DFT (PBE) run on TaNbCN (Pmn21) finished: V/N = 11 Å^3/atom
DFT (PBE) run on cubic SrF2 (Fm-3m, #225), (110)-plane biaxial strain: -0.5% finished: V/N = 17 Å^3/atom [expt.: unstrained SrF2 (Fm-3m): volume 15.54 Å³/atom (diffraction)]
DFT (PBE) run on orthorhombic BaPbCuO3 (Imm2, #44), under 2.5 GPa finished: V/N = 16 Å^3/atom
DFT (PBE) run on MoTa2VO8 (Cm), +0.5% biaxial strain in the (001) plane finished: V/N = 13 Å^3/atom
PBEsol+U run on Ba2TiSnO6 (Amm2), +1.6% uniaxial strain along [001] finished: V/N = 14 Å^3/atom
PET-OMat-S (machine-learned potential) run on In3GaAl2N6 (P3m1), +0.5% biaxial strain in the (10-10) plane finished: V/N = 14 Å^3/atom
DFT (PBE) run on bcc In finished: V/N = 27 Å^3/atom [expt.: In (I4/mmm): volume 26.02 Å³/atom (diffraction)]
WC run on 15R-ZnS (R3m) finished: V/N = 20 Å^3/atom [expt.: volume 19.85 Å³/atom (15-layer polytype, diffraction)]
DFT (PBE) run on orthorhombic ordered Ta0.25Nb0.75Bi (Pmm2, #25), under 6 GPa finished: V/N = 22 Å^3/atom
PET-MAD-S 1.6+D3(BJ) (machine-learned potential) run on trigonal ordered WS0.75Se1.25 (P3m1, #156), (0001)-plane biaxial strain: +1% finished: V/N = 20 Å^3/atom
PET-OMat-S (machine-learned potential) run on hexagonal Ru3Co (P-6m2, #187), (0001)-plane biaxial strain: -1% finished: V/N = 13 Å^3/atom
DFT (PBE) run on double perovskite Ba2CaIrO6 (remark: not the ground state) finished: V/N = 15 Å^3/atom [expt.: volume 14.63 Å³/atom (298 K, diffraction)]